Computed values

- naumannite (Ag₂Se): r2SCAN formation energy from the elements -0.13 eV per atom [measured: formation enthalpy -43 kJ/mol (298 K, thermochemical tables)]
- ordered In₀.₅Al₀.₅Se [#9]: PBEsol (remark: doubtful: it relaxed to a cell whose proportions differ from the given one's by over 8%) bulk elastic modulus 27 GPa
- AlRuSc₂ [#123], at 1.5 GPa: PBEsol min. optical phonon freq. at Γ (imag. as negative) 165.0 cm^-1
- ordered In₀.₂Ga₀.₈N [#44]: PBEsol (remark: doubtful) low-frequency dielectric constant 11.6
- PbFe₂Ca₃O₉ [#164], on the lattice of Ba3Fe2PbO9: HSE12s computed band gap 0.00 eV
- TiWNbO₉ [#156]: PET-OMat-S (machine-learned potential) (remark: without LO-TO splitting) highest phonon wavenumber at q = 0 (without LO–TO splitting) 859 cm^-1
- Au₃AgPd₄ [#166]: SevenNet-l3i5 (machine-learned potential) polycrystalline shear modulus in the Voigt-Reuss-Hill approximation 39.57 GPa, Hill Young's modulus EH 109.0 GPa, elastic stiffness constant C11 204.4 GPa, elastic stiffness constant C12 115.8 GPa, elastic stiffness constant C13 113.6 GPa, elastic stiffness constant C33 243.0 GPa
- TaAlPt3 [Cmcm]: PBEsol (remark: without LO-TO splitting) highest phonon wavenumber at q = 0 (without LO–TO splitting) 268 cm^-1
- beta-Mg₂Si: LDA formation energy from the elements -0.18 eV per atom [measured: formation enthalpy -67 kJ/mol, or -0.23 eV/atom]
- zinc-blende MgTe: LDA cell volume per atom 33.1 Å3/atom [measured: MgTe (P63mc): volume 32.42 Å³/atom (diffraction)]
- Pb2Cd2SSe3 [Pm]: HSE06 formation energy from the elements -0.60 eV per atom
- Cu₅Pd₃ [#65]: PBEsol cell volume per atom 12.6 Å3/atom